## Ti₂IrPdSi₄ [Pm], -1.5% biaxial strain in the (001) plane
GGA-PBE results
cell volume per atom: 14.7 Å³ per atom

## Zn₄SiGe₃N₈ [P1], +2.4% uniaxial strain along [010]
GGA-PBE results
cell volume per atom: 12.2 Å³ per atom

## W₄Mo [R3̄m]
PET-OMAD-S (machine-learned potential) results
cell volume per atom: 15.6 Å³ per atom

## Hf₂ZrTiO₈ [Pm], +1.5% biaxial strain in the (001) plane
MACE-MPA-0 (machine-learned potential) results
cell volume per atom: 11.7 Å³ per atom

## ZrNbN₂ [I4₁/amd], +2% biaxial strain in the (001) plane
DFT-LDA results
cell volume per atom: 11.3 Å³ per atom

## alpha-Al2O3 [R-3c]
GGA-PBEsol results
cell volume per atom: 8.6 Å³ per atom
experiment: volume = 8.47 Å³/atom (diffraction)

## Sn₂ZnH₆ [I4/mmm]
PET-MAD-S 1.6 (machine-learned potential) results
cell volume per atom: 10.9 Å³ per atom

## alpha-NiS [P63/mmc]
GGA-PBEsol results
cell volume per atom: 12.8 Å³ per atom
experiment: volume = 13.60 Å³/atom (diffraction)

## B2 NbRu
rev-vdW-DF2 results
cell volume per atom: 15.7 Å³ per atom
experiment: volume = 16.14 Å³/atom (diffraction)

## CoPd₂Ni [P3m1]
GGA-PBEsol results
cell volume per atom: 12.7 Å³ per atom

## Pt₂Pd₂GeSi₃ [Pm], -2.4% uniaxial strain along [100]
GGA-PBEsol results
cell volume per atom: 14.9 Å³ per atom

## InScO3 [R32]
SevenNet-l3i5 (machine-learned potential) results
cell volume per atom: 12.6 Å³ per atom

## AgZr2 [I4/mmm]
SevenNet-0 (machine-learned potential) results
cell volume per atom: 21.6 Å³ per atom
experiment: volume = 21.08 Å³/atom (diffraction)

## ferroelectric LiNbO₃, +0.75% biaxial strain in the (0001) plane
RPBE results
cell volume per atom: 11.6 Å³ per atom
experiment: unstrained LiNbO3 (R3c): volume = 10.62 Å³/atom (293 K, diffraction)

## MnP-type PtGe, -2.4% biaxial strain in the (001) plane
GGA-PBEsol results
cell volume per atom: 15.8 Å³ per atom
experiment: unstrained PtGe (Pnma): volume = 16.08 Å³/atom (diffraction)

## GaB₂Sb₃ [P3m1]
GGA-PBEsol results
cell volume per atom: 21.0 Å³ per atom